Q: What does r2SCAN give for monoclinic Li<sub>2</sub>MnZrSe<sub>4</sub> (space group P2/m) (↑↓↑↓ spin stacking of (010) planes)?
A: The maximum atom-resolved spin moment is 4.383 μ_B and the energy relative to the FM-initialized state is -10.16 meV per Mn atom.

Task: estimate the TASK result for rhombohedral Ca<sub>3</sub>NiMnO<sub>6</sub> (space group R-3c) (ε<sub>biax</sub> = -2.4% in the (11-20) plane) (remark: not the ground state).
Answer: maximum atom-resolved spin moment 2.945 μ_B
As measured, unstrained Ca3NiMnO6 (R-3c) has an ordered moment of 2.2 μB (for Mn, neutron powder diffraction).

Q: What does PBEsol give for trigonal Ag<sub>2</sub>CrS<sub>2</sub>F (space group P-3m1) (up-up-down-down spin configuration)?
A: The maximum atom-resolved spin moment is 2.779 μ_B and the energy relative to the ferromagnetically initialized state is 19.49 meV per Cr atom.

Q: What does HSE06 give for monoclinic ZrTiMoO<sub>6</sub> (space group Cm) (keeping the HfZrMoO<sub>6</sub> lattice)?
A: The maximum atom-resolved spin moment is 1.739 μ_B.

Q: What does HSE06 give for rhombohedral CrGaB<sub>2</sub>O<sub>6</sub> (space group R-3) (120° spin spiral)?
A: The maximum atom-resolved spin moment is 2.886 μ_B and the energy relative to the ferromagnetically initialized state is 0.628 meV per Cr atom.

Q: What does rVV10 give for triclinic C<sub>14</sub>H<sub>12</sub>CoN<sub>2</sub>O<sub>10</sub> (space group P-1) (at p = 2 GPa)?
A: The maximum atom-resolved spin moment is 2.587 μ_B.

Q: What does r2SCAN give for trigonal Na<sub>3</sub>CrBr<sub>6</sub> (space group P-31c) (keeping the Na<sub>3</sub>CrCl<sub>6</sub> lattice)?
A: The maximum atom-resolved spin moment is 2.816 μ_B.

Task: estimate the PBEsol result for hexagonal CeBr<sub>3</sub> (space group P6<sub>3</sub>/m).
Answer: maximum atom-resolved spin moment 0.984 μ_B